DFT results

Task: estimate the r2SCAN+rVV10 result for AlMn2Ni3S8 (space group R-3m, #166).
Answer: density of states within about 0.4 eV of the Fermi energy 0.437 states/eV per atom, near-E_F spin polarization -49.17 % and largest single-site spin moment (m_max) 3.969 μ_B

Task: estimate the PBEsol+D3 result for Al2Cd2S2Se3 (space group P-3m1, #164).
Answer: calculated E_g (direct) 0.664 eV

Task: estimate the PET-OMAD-S (machine-learned potential) result for As2B7PSb4 (space group R3m, #160).
Answer: B_0 115 GPa

Task: estimate the LDA result for KSe2V (space group P63/mmc, #194).
Answer: θ_D^el 356.6 K

Task: estimate the LDA result for C4Hf2SiTi (space group P3m1, #156) (ordered, space group P3m1, 30% unlike pairs) (remark: doubtful: it includes the strain energy of another functional's geometry).
Answer: enthalpy of formation -0.17 eV per atom

Q: What does MS1 give for BiCa2SbSeSr2 (space group I4mm, #107) (remark: doubtful: it includes the strain energy of another functional's geometry)?
A: The enthalpy of formation is -1.23 eV per atom.

Task: estimate the HSE03 result for V2Mo3 (space group R-3m).
Answer: calculated bandgap 0.00 eV

Q: What does PET-OMat-S (machine-learned potential) give for AuPdSn6 (space group R-3, #148)?
A: The enthalpy of formation is -0.17 eV per atom.

Task: estimate the B3LYP result for CdLi2SiTe4 (space group I-42m, #121) (-0.75% [001] uniaxial strain).
Answer: calculated bandgap 2.43 eV

Q: What does WC give for CdPbTe2 (space group P-4m2, #115)?
A: The cell volume per atom is 40.3 Å³/atom.

Task: estimate the PBEsol+D3(BJ) result for C10H4Bi2S2 (space group P21/c, #14).
Answer: density of states within about 0.4 eV of the Fermi energy 0.096 states/eV per atom

Task: estimate the r2SCAN+rVV10 result for Mo4TiSTe9 (space group Cm).
Answer: first-shell ⟨d⟩ at the Ti site 2.301 Å

Task: estimate the vdW-DF-cx result for C24H20ClNO2S2 (space group P-1, #2) (remark: doubtful: it includes the strain energy of another functional's geometry).
Answer: enthalpy of formation 0.00 eV per atom

Task: estimate the PBEsol result for Cu5TaTi4 (space group P4/mmm, #123).
Answer: cell volume per atom 13.9 Å³/atom

Task: estimate the r2SCAN+D3(BJ) result for N3Sc2Ti (space group Cmmm, #65).
Answer: density of states within about 0.4 eV of the Fermi energy 0.212 states/eV per atom

Q: What does r2SCAN give for CrMn3P4 (space group Pm, #6)?
A: The magnetization M is 0.81 Bohr magnetons per atom.

Q: What does optPBE-vdW give for MnPt2 (space group C2/m, #12)?
A: The density of states within about 0.2 eV of the Fermi energy is 0.740 states/eV per atom and the largest single-site spin moment (m_max) is 3.688 μ_B.

Q: What does PBEsol give for NiGe (space group P213)?
A: The Voigt-Reuss-Hill Poisson ratio ν_VRH is 0.384, the isotropic aggregate V_P is 4.917 km/s, the speed of sound (shear waves, polycrystal) is 2.134 km/s and the θ_D^el is 308.0 K.

Task: estimate the vdW-DF-cx result for WNi4Al (space group F-43m) (on the lattice of WMn4Al) (remark: doubtful).
Answer: largest single-site spin moment (m_max) 0.092 μ_B

Q: What does HSE06+D3 give for Si2H4O2SSe (space group Pc) (at 2 GPa)?
A: The calculated E_g (direct) is 4.596 eV and the hole effective mass m_h* harmonically averaged over directions is 2.302 m_0.

Task: estimate the PBE0 result for H4Hf4I4SeTe3 (space group R3m, #160).
Answer: calculated E_g (direct) 3.344 eV

Q: What does PBEsol give for Cr2FePt9 (space group P4/mmm, #123)?
A: The speed of sound (shear waves, polycrystal) is 2.430 km/s and the θ_D^el is 332.8 K.

Q: What does PET-OMAD-S (machine-learned potential) give for Ca2O6SbTa (space group R-3, #148) (pressure: 6 GPa) (remark: without LO-TO splitting)?
A: The top zone-centre optical mode is 752 cm^-1.

When SnSe0.8Te0.2 (alloy, Pnma) is measured, the optical gap is 0.6 eV (298 K, Te content approximately 20%, near solubility limit).
Task: estimate the PBEsol result for Sn5Se4Te (space group I4/mmm).
Answer: calculated bandgap 0.00 eV

Q: What does HSE06 give for Cr2Mg2O7 (space group C2/m, #12) (parallel spin configuration)?
A: The calculated bandgap is 1.08 eV.

Task: estimate the r2SCAN result for MgScSn6 (space group P4/mmm, #123).
Answer: volumetric mass density 6.550 g/cm3, mean nearest-neighbour (NN) spacing 3.231 Å, a 6.561 Å, c-axis length 4.603 Å and average distance from the Sn site to its 12 nearest neighbors 3.272 Å

Q: What does PBEsol give for Co5W (space group Cmmm, #65) (fixed MnCo5 cell)?
A: The magnetization M is 0.54 Bohr magnetons per atom.

Q: What does vdW-DF-cx give for Cu2O4Sr (space group I41/a, #88)?
A: The calculated bandgap is 0.68 eV.

Task: estimate the HSE06+D3 result for BrF4NO (space group I4cm, #108) (pressure: 1 GPa) (remark: doubtful: two programs disagree under rev-vdW-DF2).
Answer: hole effective mass m_h* harmonically averaged over directions 7.966 m_0

Task: estimate the HSE12s result for MnO6Pb2W (space group Fm-3m, #225).
Answer: calculated bandgap 2.23 eV

In experiments on HfGe2 (Cmcm), a = 3.815, b = 15.004, c = 3.78 Å (diffraction, on the paper's own axes).
Q: What does r2SCAN give for HfGe2 (space group Cmcm) (+2% uniaxial strain along [001])?
A: The a is 3.760 Å, the lattice parameter b is 14.92 Å, the c-axis length is 3.818 Å, the volumetric mass density is 10.04 g/cm3, the mean nearest-neighbour (NN) spacing is 2.684 Å and the shortest Hf nearest-neighbour distance is 2.768 Å.

Q: What does PET-OMAD-S (machine-learned potential) give for AlC6Si5Ti12 (space group P-62m, #189)?
A: The lowest Γ-point phonon frequency excluding acoustic modes (imaginary reported as negative) is 116.4 cm^-1.